Within r2SCAN, Sm₂BeGa₂O₇ [P-42₁m, #113] is found to have a theoretical density of 6.22 g/cm³ and a formation energy with respect to competing phases of 68 meV/atom.
CaPt₄Si₂ [P4₂/mnm, #136] was studied in r2SCAN, where its bulk modulus B equals 183 GPa.
Within HSE06, La2Zn2O5 [Pnma] is found to have a calculated lowest direct bandgap of 3.54 eV, a calculated band gap with SOC of 3.54 eV, a theoretical density of 6.46 g/cm³ and a formation energy with respect to competing phases of 74 meV/atom.
Ba₄AgAuO₆ [Cmcm, #63] was studied in HSE06, where its calculated band-gap energy equals 3.0 eV.
Within r²SCAN+rVV10, chalcopyrite LiGaTe₂ is found to have a mean atomic volume of 29 A^3/atom.
Within the study of a defect (r²SCAN+rVV10, against HSE06's band edges), Ni on Bi's site in SrBi2O4 [C2/m] is found to have a formation energy of the defect with the Fermi level at mid-gap, under growth conditions that favour it of 1.21 eV.
Within r²SCAN+U, BaMo(AsO₄)₂ [C2/m, #12] is found to have a calculated band-gap energy of 1.8 eV.
Within r2SCAN, Ho₆Cu₂In [Immm, #71] is found to have a mean atomic volume of 26 A^3/atom.
ZnCN₂ [I-42d, #122] was studied in r2SCAN, where its calculated band-gap energy equals 3.9 eV. In the lab, it shows a band gap of 4.32 eV (indirect gap).
a ZrCo₂Si₂(103) slab [I4/mmm, #139] (spin-paired calculation) was studied in PBEsol, where its surface formation energy equals 2.3 J/m².
The (101) surface of InSn3Bi [P21/m] was studied in RPBE (remark: relaxed again to a b axis 7% longer than its try's), where its ΔE_ads(CO) at the RPBE level equals -0.01 eV, its ΔE_ads(COOH) at the RPBE level equals 0.22 eV and its RPBE adsorption energy difference (CO minus COOH) equals -0.22 eV.
ZrBr₂Cl₂ [P2/c, #13] was studied in r²SCAN+rVV10, where its theoretical density equals 3.54 g/cm³, its formation energy with respect to competing phases equals -2 meV/atom and its cohesive energy per atom equals 4.16 eV atom⁻¹.
a DyPd₇Au₄(001) slab [P-1, #2] was studied in RPBE, where its RPBE-calculated hydrogen adsorption energy ΔE_H* equals -0.13 eV.
LiNdS₂ [I4₁/amd, #141] was studied in r²SCAN+rVV10, where its mean atomic volume equals 22 A^3/atom.
Within HSEsol, Na₂UTiO₆ [R3, #146] is found to have an E_f of -2.9 eV atom⁻¹.
PrNiSb₂ [P4/nmm, #129] was studied in r2SCAN, where its mean atomic volume equals 24 A^3/atom.
Within r2SCAN, Heusler LiAg₂In is found to have a mean atomic volume of 18 A^3/atom. Experiment gives it a volume of 17.72 Å³/atom (diffraction).
Within PBEsol, a Ta₃AsTe₃(11-20) slab [P6₃/m, #176] is found to have a surface formation energy of 1.1 J/m².
Within the study of doping limits (r²SCAN+rVV10, against HSE06's band edges), Ba₅Bi₂O₂ [P4/mmm, #123] is found to have an EC − EF at the n-type doping limit of -0.99 eV.
Within r2SCAN, YGe₃ [Pmma, #51] is found to have a magnetic moment per atom of 0.0 μB/atom.
Within a learned potential, harmonic, on a structure that the potential relaxed and DFT didn't, MgAl(HPO₄)(PO₄)·2H₂O [P2₁, #4] is found to have a MLIP-predicted lowest ω_opt(Γ) (< 0 if imaginary) of 87 cm⁻¹, a highest Γ-point phonon frequency without LO-TO splitting (machine-learning potential) of 3796 cm⁻¹, a lowest phonon frequency at cell-doubling wavevectors from a machine-learning potential (negative if imaginary) of 50 cm⁻¹, an imaginary soft-mode frequency from an ML potential (most negative value, 0 if none) of 0 cm⁻¹, a highest phonon frequency from a machine-learned interatomic potential of 3802 cm⁻¹ and a first moment of the normalised phonon DOS from a machine-learned potential of 830 cm⁻¹.
LiSn₃Se₄ [I4/mmm, #139] was studied in r²SCAN+rVV10, where its magnetic moment per atom equals 0.0 μB/atom.
CaTiO3 [R-3] was studied in the study of doping limits (r²SCAN, against HSE06's band edges), where its p-type doping limit above the VBM equals 1.91 eV and its EC − EF at the n-type doping limit equals 0.74 eV.
PtSiSb [Pbca, #61] was studied in r2SCAN, where its electronic dielectric permittivity εel (r2SCAN meta-GGA) equals 26.16.